Calculated properties

## AsOF in Cc, (100)-plane biaxial strain: +3%, cell clamped out of plane
PBEsol+D3(BJ) results
computed lowest direct bandgap: 4.242 eV

## NbVO5 in P4/nmm, +2% uniaxial strain along [001]
hybrid DFT (HSE06) results
computed lowest direct bandgap: 3.070 eV

## 4H-germanium carbide
GW (G0W0 from PBEsol) results
computed lowest direct bandgap: 4.136 eV

## SnTeS4 in P-1, +0.5% biaxial strain in the (100) plane
GW (G0W0 from r2SCAN) results
computed lowest direct bandgap: 1.527 eV

## Ag2HgGeSOTe2 in P1
hybrid DFT (HSE06) results
computed lowest direct bandgap: 0.309 eV

## RbCdCl2Br in P4/mmm
GW (G0W0 from HSE06) results
computed lowest direct bandgap: 4.597 eV

## AsS in C2/c, at 1.5 GPa
TASK results
computed lowest direct bandgap: 2.333 eV

## MgIn2SiN4 in I-42m, +2.4% (001) biaxial strain
MS0 results
computed lowest direct bandgap: 1.768 eV

## Sr2ZrHfO6 in Fm-3m, using the Sr2ZrTiO6 cell parameters
PBEsol+SOC results
computed lowest direct bandgap: 3.526 eV

## Rb2SnBr2I2 in I4/mmm
HSEsol results
computed lowest direct bandgap: 1.477 eV
directionally averaged hole effective mass (harmonic mean): 0.161 m0

## Li2AlGaSSe3 in P1
TM results
computed lowest direct bandgap: 3.019 eV

## ilmenite AgSbO3 in R-3
r2SCANh results
computed lowest direct bandgap: 1.446 eV
observed: AgSbO3 (Fd-3m): band gap 2.3 eV (powder, spectroscopic ellipsometry)

## FrCs2Ag3Sb2 in R-3m
DD-PBE0 results
computed lowest direct bandgap: 1.972 eV

## SnHBr3 in P6_3
HSE06+D3(BJ) results
computed lowest direct bandgap: 4.423 eV
directionally averaged hole effective mass (harmonic mean): 2.658 m0

## GaAl3P2Sb2 in Amm2, -3% uniaxial strain along [001]
hybrid DFT (HSE06) results
computed lowest direct bandgap: 1.132 eV
directionally averaged hole effective mass (harmonic mean): 0.229 m0
strain-induced change in total energy: 5.182 meV per atom
stress along the uniaxial loading direction (positive for tension): -2.178 GPa

## C6H16O4P2 in P-1, external pressure of 4 GPa
DFT (LDA) results
computed lowest direct bandgap: 4.067 eV

## ZrSn2PtSe8 in P2/m, external pressure of 1 GPa
HSE12 results
computed lowest direct bandgap: 1.152 eV

## In3Ga4AlAs8 in Pm, -1% (010) biaxial strain
GW (G0W0 from r2SCAN) results
computed lowest direct bandgap: 0.862 eV

## PtN2 in Pa-3, +1% uniaxial strain along [001]
mTASK results
computed lowest direct bandgap: 2.012 eV

## WO3 (tungstic oxide) in P-42_1m, uniaxial strain ∥ [001]: -2.4%, transverse dimensions constant
hybrid DFT (HSE06) results
computed lowest direct bandgap: 2.671 eV
observed: unstrained WO3 (P21/c): smallest direct gap 3.5 eV (direct optical gap, photoelectrochemical)

## In3Al2Sb3As2 in Cm
r2SCAN+rVV10 results
computed lowest direct bandgap: 0.515 eV

## C6H22Br4N2Sn in P-1, using the C6H22Cl4N2Sn cell parameters
PBEsol+D3(BJ) results
computed lowest direct bandgap: 4.051 eV

## C5RuSe5 in C2/c, external pressure of 4 GPa
hybrid DFT (HSE06) results
computed lowest direct bandgap: 1.441 eV
directionally averaged hole effective mass (harmonic mean): 0.873 m0

## PbZrSi2O7 in C2
DD-r2SCANH results
computed lowest direct bandgap: 5.926 eV

## Cd2Hg2Zn4SeS7 in Pm, +1.5% shear strain between [010] and [001]
M06-SX results
computed lowest direct bandgap: 1.845 eV

## rhombohedral Lu6MoO12, uniaxially strained by -3% along [0001]
hybrid DFT (HSE06) results
computed lowest direct bandgap: 3.432 eV

## wadsleyite (dimagnesium silicate), external pressure of 20 GPa
hybrid DFT (HSE06) results
computed lowest direct bandgap: 7.339 eV
median of the energy distribution of optical transitions: 15.63 eV
observed: Mg2SiO4 (forsterite, Pnma) at ambient pressure: band gap 8.8 eV

## Ag2CdSiS3Te in Cm, +1.6% biaxial strain in the (001) plane
hybrid DFT (HSE06) results
computed lowest direct bandgap: 1.687 eV
directionally averaged hole effective mass (harmonic mean): 0.795 m0
strain-induced change in total energy: 2.063 meV per atom
avg. in-plane stress (+ = tension): 0.882 GPa

## W3MoS8 in Imm2, -3% (010) biaxial strain
HSEsol results
computed lowest direct bandgap: 1.941 eV
observed: Mo0.25W0.75S2 (alloy, P63/mmc): band gap 2.27 eV (1 layer, 300 K, scanning tunnelling spectroscopy)

## C2H6Mg in P2_1/c
evGW0@r2SCAN results
computed lowest direct bandgap: 4.880 eV

## C10H2I2O2S2 in P2_1/c, external pressure of 1.5 GPa
HSE12 results
computed lowest direct bandgap: 1.587 eV
directionally averaged hole effective mass (harmonic mean): 1.048 m0

## Ca2AlNbO6 in C2/m
SCAN results
computed lowest direct bandgap: 4.010 eV